Lattice constant c: calculated and measured

Cs3Gd2Br9 (R-3c)
- calculated, PBE+U: 20.18 Å
- measured: 19.39 Å (Cs3Tl2Cl9 type, Guinier powder diffraction)

1T-MoS2
- calculated, r²SCAN+D3(BJ): 5.914 Å
- calculated, PBE+D3(BJ): 5.791 Å
- calculated, rev-vdW-DF2: 6 Å
- measured: 5.945 Å (1T, single crystal, single-crystal X-ray diffraction)

molysite (FeCl3) (R-3)
- calculated, rVV10: 16.91 Å
- measured: 17.44 Å (hexagonal, 298 K)

Ba2OTe (P4/nmm)
- calculated, r2SCAN: 10.06 Å
- calculated, HSE06: 10.04 Å
- measured: 9.944 Å (single crystal, 200 K, single-crystal X-ray diffraction)

AcBr3 (P63/m)
- calculated, r2SCAN: 4.723 Å
- measured: 4.69 Å (Y(OH)3 type)

schafarzikite-type MnSb2O4
- calculated, PBE+U: 6.143 Å
- measured: 5.98 Å (Pb3O4 type)
- measured: 6.001 Å (schafarzikite type)

XeF2 (I4/mmm)
- calculated, HSE06+D3: 7.153 Å
- calculated, r²SCAN+D3(BJ): 7.058 Å
- measured: 6.995 Å (body-centered tetragonal)

TlSe-type TlInTe2
- calculated, HSE06: 7.255 Å
- calculated, PBEsol: 7.13 Å
- calculated, r2SCAN: 7.281 Å
- measured: 7.189 Å (tetragonal TlSe-type (B37), powder, X-ray diffraction)
- measured: 7.181 Å
- measured: 7.186 Å (diffraction)

Sc2Rh5GaB2 (P4/mbm)
- calculated, r2SCAN: 3.059 Å
- measured: 3.05 Å (diffraction)

GeCrTe3 (R-3)
- calculated, rev-vdW-DF2: 20.32 Å
- calculated, PBE+D3(BJ): 19.73 Å
- calculated, r²SCAN+rVV10: 20.77 Å
- measured: 20.444 Å (trigonal, 270 K)
- measured: 20.57 Å (layered rhombohedral, single crystal, hexagonal setting, X-ray diffraction)

CsNdTe2 (R-3m)
- calculated, PBEsol: 26.3 Å
- measured: 26.539 Å (single crystal, single-crystal X-ray diffraction)

InFeO3 (P63/mmc)
- calculated, PBEsol: 11.81 Å
- calculated, LDA: 11.77 Å
- measured: 12.191 Å (298 K, synchrotron X-ray powder diffraction)